Computed values

Q: What does HSE06+D3(BJ) give for a sheet of Ta2NiS4 (P-3m1) (1 layer)?
A: The density of states N(E) averaged over approximately E<sub>F</sub> ± 0.2 eV is 0.186 states/eV per atom, the spin polarisation near the Fermi level is -27.83 % and the highest spin moment of any atom is 1.253 Bohr magnetons.

Task: estimate the AM05 result for Rb<sub>2</sub>VCl<sub>3</sub>F(100) surface (Immm) (10.5 Å thick layer) (remark: not the ground state; doubtful: it includes the strain energy of another functional's geometry).
Answer: γ<sub>surf</sub> 0.3 J m⁻²

Task: estimate the DFT-LDA result for Ta substituting for Cu in delafossite ScCuO2 (R-3m) (1 in 7).
Answer: total spin moment per cell 1.999 Bohr magnetons and highest spin moment of any atom 0.835 Bohr magnetons

Task: estimate the GGA-PBEsol result for a neutral V<sub>W</sub> center (site 2 of 3) in TaW<sub>6</sub>Mo (Cmmm) (supercell size: 32 atoms, reference: pure elements).
Answer: E<sub>form</sub> 3.6 eV

Q: What does HISS give for CsClF(110) surface (I4/mmm) (6.0 Å thick layer) (remark: doubtful: it includes the strain energy of another functional's geometry)?
A: The γ<sub>surf</sub> is 0.1 J m⁻².

Task: estimate the r²SCAN result for a S<sub>C</sub> center (site 2 of 5) in 15R-carborundum (1 in every 35 substituted).
Answer: lattice constant a 3.094 angstrom, cell parameter along the c axis 37.94 angstrom, average bond length at the dopant site (4 nearest neighbors) 2.207 angstrom and relative change in mean atomic volume 1.476 %

Task: estimate the HISS result for CaPd<sub>2</sub>Sb(100) surface (Pnma) (11.3 Å thick layer).
Answer: vacuum work function 4.3 eV

Q: What does SevenNet-0 (machine-learned potential) give for UAsS (P4/nmm)?
A: The E<sub>form</sub> is -1.2 eV atom⁻¹.

Task: estimate the DFT-LDA result for a 2D sheet of HfSe<sub>3</sub> (hafnium triselenide).
Answer: electron affinity 5.0 eV

Task: estimate the GGA-PBEsol result for a (010) film of FePd5 (about 11 Å thick, with Pt for the outermost Pd).
Answer: vacuum work function 5.5 eV

Q: What does HSE give for Fe<sub>4</sub>ZnGa (C2/m)?
A: The density of states N(E) averaged over approximately E<sub>F</sub> ± 0.2 eV is 0.335 states/eV per atom, the spin polarisation near the Fermi level is -22.61 % and the highest spin moment of any atom is 2.837 Bohr magnetons.

Task: estimate the GGA-PBEsol result for Hf8Al (I4/mmm).
Answer: atomic volume 21 A^3/atom

Q: What does GGA-PBEsol give for a neutral Sb-on-As antisite (site 3 of 3) in Ga7P3As3Sb (Cm) (42-atom cell, from the pure elements) (remark: doubtful: it relaxed to a cell whose proportions differ from the given one's by over 8%)?
A: The E<sub>form</sub> is 0.7 eV.

Q: What does GGA-PBEsol give for TiRhPtZn(100) surface (I-4m2) (10.0 Å thick layer)?
A: The vacuum work function is 4.6 eV.

Task: estimate the DFT-LDA result for NaTl<sub>2</sub>AlF<sub>6</sub>(110) surface (Fm-3m) (11.7 Å thick layer).
Answer: valence band maximum below the vacuum level 7.1 eV

Q: What does optPBE-vdW give for Hf2WGa2 (P4/mbm)?
A: The density of states N(E) averaged over approximately E<sub>F</sub> ± 0.4 eV is 0.572 states/eV per atom.

Q: What does r2SCAN50+SOC give for a Hf<sub>Ti</sub> center (site 2 of 2) in Th2S3-type titanium sesquioxide (dopant: Hf, 6.25%) (remark: doubtful)?
A: The theoretical width of the largest electronic gap close to E<sub>F</sub> is 3.545 eV and the theoretical HOMO-LUMO energy gap ΔE<sub>HL</sub> is 3.545 eV.
In experiments on undoped Ti2O3 (corundum, R-3c), the band gap is 0.1 eV (earlier experiment).

Q: What does r²SCAN give for a neutral V<sub>C</sub> center in MgCoNi<sub>2</sub>C (P4/mmm) (30-atom supercell)?
A: The density of states N(E) averaged over approximately E<sub>F</sub> ± 0.4 eV is 0.541 states/eV per atom.

Task: estimate the vdW-DF-cx result for a neutral V<sub>Co</sub> center in CoAl<sub>3</sub> (Cmcm) (24-atom supercell).
Answer: density of states N(E) averaged over approximately E<sub>F</sub> ± 0.4 eV 0.327 states/eV per atom

Task: estimate the GGA-PBEsol result for a Hf<sub>Sr</sub> center in alpha-strontium metatantalate (1 in every 4 substituted) (remark: doubtful: the cell isn't fully relaxed).
Answer: theoretical width of the largest electronic gap close to E<sub>F</sub> 3.501 eV and theoretical HOMO-LUMO energy gap ΔE<sub>HL</sub> 0.000 eV
Experiment gives undoped SrTa2O6 (Pnma) a band gap of 4.4 eV (powder, diffuse-reflection absorption spectroscopy).

Q: What does r2SCAN+rVV10 give for a neutral V<sub>Mn</sub> center in MnZn<sub>2</sub>O<sub>3</sub> (Cc) (supercell size: 36 atoms, reference: pure elements)?
A: The E<sub>form</sub> is 4.3 eV.

Q: What does r²SCAN give for Mg<sub>7</sub>PdC<sub>4</sub> (Immm) (near configuration)?
A: The theoretical width of the largest electronic gap close to E<sub>F</sub> is 0.414 eV and the theoretical HOMO-LUMO energy gap ΔE<sub>HL</sub> is 0.000 eV.

Q: What does N12 give for Al substituting for Fe in Fe2PtNi (I4/mmm) (1 in 16) (remark: doubtful)?
A: The total spin moment per cell is 45.96 Bohr magnetons.

Task: estimate the r2SCAN+D3(BJ)-ATM result for Cu<sub>2</sub>Ga<sub>4</sub>P<sub>2</sub>SeS<sub>3</sub> (C2).
Answer: atomic volume 19 A^3/atom